Computed values

With DFT-PBEsol, we obtain for Ag3In4 (I4/mmm) (+0.75% uniaxial strain along [001]) a density of states within about 0.2 eV of the Fermi level of 0.340 states/eV per atom.

With DFT-PBEsol, we obtain for ordered W0.375Mo0.625N (P-6m2) (external pressure of 20 GPa) a density of states within about 0.4 eV of the Fermi level of 0.357 states/eV per atom.

With SevenNet-0 (machine-learned potential), we obtain for Hf2InLiO6 (R3) a shear modulus (Hill average) of 51.28 GPa, a Young's modulus (Hill average) of 132.7 GPa, an elastic constant C11 of 214.6 GPa, an elastic constant C12 of 97.40 GPa, an elastic constant C13 of 59.11 GPa and an elastic constant C33 of 139.6 GPa.

Calculations on Ga2AlPAs2 (P3m1) (+1.2% uniaxial strain along [0001]) with DFT-PBE yield a lattice constant a of 3.996 Å, a lattice constant c of 9.917 Å, a density of 4.204 g/cm³, a mean distance to the nearest neighbour of 2.439 Å, a shortest distance from As to its first shell of neighbours of 2.463 Å and a longest distance from As to its first shell of neighbours of 2.502 Å.

Calculations on PdNi3 (P-3m1) with EAM (force field) yield a shear modulus (Hill average) of 55.31 GPa, a Young's modulus (Hill average) of 146.6 GPa, an elastic constant C11 of 242.3 GPa, an elastic constant C12 of 124.5 GPa, an elastic constant C13 of 78.19 GPa and an elastic constant C33 of 220.8 GPa.

With DFT (r2SCAN), we obtain for Mo3W2Nb (Cmm2) (-1.5% (010) biaxial strain) a volume of 15.8 Å³ per atom.

With DFT (r2SCAN), we obtain for cubic RuSrO3 (external pressure of 5 GPa) a density of states within about 0.2 eV of the Fermi level of 0.234 states/eV per atom, a spin polarisation near the Fermi level of -64.67 % and a largest spin moment on one atom of 1.445 μB. When RuSrO3 (Pnma) at ambient pressure is measured, the ordered moment is 1.4 μB (for Ru, neutron powder diffraction).

With DFT-PBEsol, we obtain for SnMg2GeO6 (R3) (+2% [11-20] uniaxial strain) a calculated band gap of 2.80 eV.

With DFT-PBEsol, we obtain for VBiPb2O6 (P4/mmm) (remark: not the ground state) a volume of 14.0 Å³ per atom. In the lab, VBiPb2O6 (Pc) shows a volume of 16.36 Å³/atom (diffraction).

Calculations on TiSSe (P63mc) with r²SCAN+D3(BJ) yield a density of 4.252 g/cm³, a mean distance to the nearest neighbour of 2.456 Å, a lattice constant a of 3.465 Å, a lattice constant c of 11.94 Å and a mean distance from the Ti site to its 6 nearest neighbours of 2.482 Å.

With SCAN, we obtain for NaKGeF6 (F-43m) (-1.5% (001) biaxial strain) an energy relative to the unstrained cell of 3.264 meV/atom and a mean in-plane stress, positive in tension of -1.917 GPa.

Calculations on orthorhombic Ca2Si (Pnma) (-1% [010] uniaxial strain) with DFT (r2SCAN) yield a volume of 27.5 Å³ per atom.

Calculations on ordered Ta0.75Nb0.25C (Pmmm) with vdW-DF-cx (remark: doubtful) yield a density of states within about 0.2 eV of the Fermi level of 0.314 states/eV per atom.

Calculations on SnTiBa2O6 (P4mm) with PBE0 yield a calculated smallest direct gap of 5.437 eV.

With DFT-PBE, we obtain for rutile GeO2 (+3% (001) biaxial strain) (remark: doubtful) a mean electronic relative permittivity of 4.678 and a long-wavelength refractive index (mean over directions) of 2.163. Experimentally, unstrained GeO2 (P42/mnm) has an electronic permittivity of 4.1 (in the basal plane). Experimentally, unstrained GeO2 (crystalline, 6-coordinated Ge, P42/mnm) has a refractive index of 2.016 (at 589 nm, mean over crystal directions if anisotropic).

Calculations on LiHNb2O6 (R3) (external pressure of 1.5 GPa) with DFT-PBEsol yield a volume of 9.5 Å³ per atom.